{"formula": "khatyrkite (Al2Cu)", "experimental value": "volume = 14.96 Å³/atom (diffraction)", "xc": "MACE-MPA-0 (machine-learned potential)", "volume [A^3/atom]": 14.9}
{"formula": "Ta2O5", "sg": "Pmmn", "experimental value": "Ta2O5 (Pmmm): volume = 12.73 Å³/atom (diffraction)", "xc": "MACE-MPA-0 (machine-learned potential)", "volume [A^3/atom]": 14.2}
{"formula": "Zn2PI", "sg": "P3m1", "xc": "DFT-PBEsol", "volume [A^3/atom]": 25.1}
{"formula": "Cd4SeS3", "sg": "P-43m", "xc": "PET-OMat-S (machine-learned potential)", "volume [A^3/atom]": 27.1}
{"formula": "Sc3Ga2N5", "sg": "C2/m", "xc": "DFT-PBE", "volume [A^3/atom]": 10.9}
{"formula": "Al3BP4", "sg": "P-43m", "xc": "DFT-PBE", "volume [A^3/atom]": 18.3}
{"formula": "MgZnGe2O6", "sg": "C2/c", "xc": "DFT-PBE", "volume [A^3/atom]": 11.6}
{"formula": "MnNi2Al", "sg": "Fm-3m", "xc": "CHGNet 0.3.0 (machine-learned potential)", "volume [A^3/atom]": 12.1}
{"formula": "wurtzite MgSe", "sg": "P63mc", "xc": "DFT-PBEsol", "volume [A^3/atom]": 26.1}
{"formula": "zinc blende AlP", "sg": "F-43m", "xc": "DFT-PBEsol", "volume [A^3/atom]": 20.4}
{"formula": "Ni2GeSi", "sg": "Pmn21", "xc": "DFT-PBEsol", "volume [A^3/atom]": 12.5}
{"formula": "Pd2GeSi", "sg": "Pmn21", "xc": "DFT-PBE", "volume [A^3/atom]": 15.8}
{"formula": "1T-TiSe2", "sg": "P-3m1", "experimental value": "volume = 21.80 Å³/atom (diffraction)", "xc": "optB88-vdW", "volume [A^3/atom]": 22.6}
{"formula": "Mg5HgSTe3Se2", "sg": "Cm", "xc": "MACE-MPA-0 (machine-learned potential)", "volume [A^3/atom]": 30.5}
{"formula": "HfSnSe4", "sg": "P2/m", "xc": "optB88-vdW", "volume [A^3/atom]": 26.7}
{"formula": "SnGeSe2", "sg": "P21/m", "xc": "r2SCAN+rVV10", "volume [A^3/atom]": 25.6}
{"formula": "SrCa3Mg8", "sg": "P3m1", "xc": "PET-MAD-S 1.6 (machine-learned potential)", "volume [A^3/atom]": 29.5}
{"formula": "spinel CdAl2O4", "xc": "AM05", "volume [A^3/atom]": 10.7}
{"formula": "Al3P2As", "sg": "Imm2", "xc": "GFN1-xTB (tight binding)", "volume [A^3/atom]": 21.4}
{"formula": "LaYO3", "sg": "P21/m", "xc": "vdW-DF-C09", "volume [A^3/atom]": 14.7}
{"formula": "antifluorite Mg2Ge", "sg": "Fm-3m", "xc": "DFT-r2SCAN", "volume [A^3/atom]": 21.5}
{"formula": "CsPbBr2Cl", "sg": "P4/mmm", "xc": "DFT-PBE", "volume [A^3/atom]": 41.4}
{"formula": "In2Ga3AlSb6", "sg": "Pm", "xc": "DFT (LDA)", "volume [A^3/atom]": 29.9}
{"formula": "TaNbTe8", "sg": "P422", "xc": "SevenNet-0 (machine-learned potential)", "volume [A^3/atom]": 30.6}
{"formula": "KNbS2", "sg": "P63/mmc", "experimental value": "volume = 19.65 Å³/atom (diffraction)", "xc": "MACE-MPA-0 (machine-learned potential)", "volume [A^3/atom]": 20.4}
{"formula": "In3Al2P5", "sg": "Imm2", "xc": "PET-MAD-S 1.6 (machine-learned potential)", "volume [A^3/atom]": 23.5}
{"formula": "ScSnGeSbSe2S3", "sg": "P3m1", "xc": "rVV10", "volume [A^3/atom]": 24.4}
{"formula": "W3TaMo2B2P2", "sg": "Pm", "xc": "DFT-PBE", "volume [A^3/atom]": 13.3}
{"formula": "Li4GeO4", "sg": "Cmcm", "experimental value": "volume = 9.60 Å³/atom (diffraction)", "xc": "rigid-ion Morse (force field)", "volume [A^3/atom]": 9.8}
{"formula": "GeF2", "sg": "P41212", "experimental value": "GeF2 (P212121): volume = 16.73 Å³/atom (diffraction)", "xc": "DFT-PBEsol", "volume [A^3/atom]": 16.0}
{"formula": "2H-SnS2", "sg": "P-3m1", "xc": "SevenNet-0+D3(BJ) (machine-learned potential)", "volume [A^3/atom]": 22.7}
{"formula": "InMo", "sg": "Pm-3m", "xc": "PET-MAD-S 1.6 (machine-learned potential)", "volume [A^3/atom]": 18.0}